MnP-type FeAs [Pnma] was studied in vdW-DF-cx, where its largest local magnetic moment (spin contribution) equals 0.973 μ_B. When it is measured, the ordered moment is 0.5 μB (orthorhombic MnP-type, powder, for Fe, 12 K, neutron diffraction).

PdAuAl$_4$ intermetallic [R$\bar{3}$m] (external pressure of 7.5 GPa) was studied in GGA-PBE, where its volume per atom equals 17.0 Å³/atom.

Within GGA-PBE, CuPt-type InAlP$_2$ ((0001) biaxial strain, ε = -1.5%) is found to have a strain energy of 5.131 meV atom⁻¹ and a half-trace of the in-plane stress tensor (compression negative) of -2.370 GPa.

the scandium indium nitride Sc$_4$In$_3$N$_7$ [R$\bar{3}$m] (R$\bar{3}$m chemical order, 14% hetero-pairs) was studied in PET-MAD-S 1.6 (machine-learned potential), where its formation energy per atom equals -1.24 eV atom⁻¹.